DFT results

## tetragonal Ti$_2$Fe(100) surface (space group I4/mmm), 8.9 Å thick film
r²SCAN results
remark: doubtful
work function: 3.75 eV

## MoIr (space group P4/mmm), (110) surface, 3.9 Å film
DFT-LDA results
work function: 4.87 eV

## trigonal Ta$_2$Mo$_2$CN(11$\bar{2}$0) surface (space group P$\bar{3}$m1), 9.3 Å thick film
DFT-LDA results
work function: 4.13 eV

## orthorhombic MgY$_6$Ru$_5$(001) surface (space group Immm), 21.6 Å thick film
r²SCAN+SOC results
work function: 3.47 eV

## orthorhombic IrSi(110) surface, 7.0 Å thick film
r²SCAN+D3(BJ) results
work function: 4.91 eV
experimental value: IrSi (Pnma): work function = 5.08 eV (photoemission in UHV)

## VIr$_8$, thin film exposing the (110) face, roughly 11 Å in thickness, corresponding to a {100} face of the cubic parent
HSE results
work function: 5.33 eV

## cubic MgAgCuIn(110) surface (space group F$\bar{4}$3m), 6.9 Å thick film
HSE results
remark: doubtful: the cells may differ in a second way, such as a distortion that only some of them made, so their differences needn't come from the stated change
work function: 4.32 eV

## V6Ga2C (space group I4/mmm), (101) surface, 17.6 Å film
DFT-LDA results
work function: 4.61 eV

## tetragonal RuPtNi$_3$Al$_5$(110) surface (space group P4mm), 8.4 Å thick film
GGA-PBEsol results
work function: 4.85 eV

## rhombohedral AgCrTe$_2$(10$\bar{1}$0) surface (space group R$\bar{3}$m), 3.4 Å thick film
r²SCAN+SOC results
work function: 5.15 eV

## ScZrSe, (101) film, about 10 Å thick (on the ordered crystal's own axes)
vdW-DF2 results
work function: 2.99 eV

## V2CGe (space group R3m), (11-20) surface, 4.4 Å film
GGA-PBEsol results
work function: 3.88 eV

## Mg$_2$Ir$_3$Zn$_6$, thin film exposing the (100) face, approximately 9 Å thick, indexed in the unit cell of the ordered structure
r²SCAN results
work function: 4.01 eV

## tetragonal ZrPt$_7$Si$_2$(100) surface (space group I4/mmm), 4.0 Å thick film
r²SCAN+rVV10 results
work function: 5.06 eV

## tetragonal ScNiAlN(100) surface (space group P4/nmm), 9.9 Å thick film
r²SCAN results
work function: 3.62 eV

## Y$_2$Zn$_2$Al, thin film exposing the (100) face, roughly 10 angstroms thick, using the ordered phase's crystallographic axes, outermost yttrium atoms replaced by lanthanum
HSE12s results
work function: 2.61 eV

## Ta2SnSe4 (space group Imm2), (100) surface, 8.5 Å film
r²SCAN+SOC results
work function: 4.32 eV

## hexagonal Zr$_2$NiAsP(11$\bar{2}$0) surface (space group P6$_3$/mmc), 7.6 Å thick film
GGA-PBEsol results
work function: 4.06 eV

## orthorhombic Ta$_2$Ni$_2$GeSi(010) surface (space group Pmc2$_1$), 14.1 Å thick film
GGA-PBEsol results
work function: 4.33 eV

## orthorhombic Ti$_3$Co(100) surface (space group Imm2), 4.3 Å thick film
GGA-PBEsol results
work function: 3.67 eV

## Nb2WTiO8 (space group Cmmm), (100) surface, 10.2 Å film
SCAN+rVV10 results
work function: 4.04 eV

## tetragonal Pt$_4$Sn(101) surface (space group I4/m), 10.2 Å thick film
vdW-DF2 results
work function: 4.94 eV

## monoclinic Sc$_6$Te$_2$Se(010) surface (space group C2/m), 3.8 Å thick film
r²SCAN results
work function: 2.94 eV

## orthorhombic ordered PtGe$_{0.5}$Si$_{0.5}$(010) surface (space group Pmc2$_1$), 12.0 Å thick film
r²SCAN results
work function: 4.66 eV